Computed values

| compound | space group | system | expt. | method | remark | result |
|---|---|---|---|---|---|---|
| Cu2Ag2LaMg | P-3m1 | same cell size and shape as MgLaAg2Zn2 | - | AM05 | - | N(E) within ~0.2 eV of EF 0.445 states/eV per atom |
| TiCu2Ni2 | I4/mmm | - | - | PBEsol | - | formation energy per atom -0.05 eV per atom |
| SrHfO3 | Cmcm | +1% biaxial strain in the (001) plane | - | r2SCAN | - | volume 13.9 Å³ per atom |
| orthorhombic CuSrO2 | - | +1.2% shear deformation between [010] and [001] | unstrained CuSrO2 (Cmcm): band gap 1.42 eV (single crystal, 300 K, polarized absorption) | HSE06 | - | calculated VBM–CBM gap 0.00 eV |
| LuO2 | P-1 | same cell size and shape as YO2 | - | HSE06 | - | N(E) within ~0.2 eV of EF 0.163 states/eV per atom |
| InCuPt2 | I4/mmm | - | - | r2SCAN | - | N(E) within ~0.2 eV of EF 0.267 states/eV per atom; Fermi velocity averaged over the Fermi surface 9.999 10⁵ m/s; ħω_p (directional average) 7.083 eV; in-plane Drude plasma frequency 6.354 eV; ωp ∥ c 8.352 eV; orientationally averaged ρλ figure of merit 10.57 10⁻¹⁶ Ω m² |
| wurtzite-stannite Cu2MgSiS4 | - | - | band gap 3.2 eV (orthorhombic) | rev-vdW-DF2 | - | calculated VBM–CBM gap 1.72 eV |
| NiMnCo2B2 | Fmm2 | - | - | AM05 | doubtful: it includes the strain energy of another functional's geometry | formation energy per atom -0.35 eV per atom |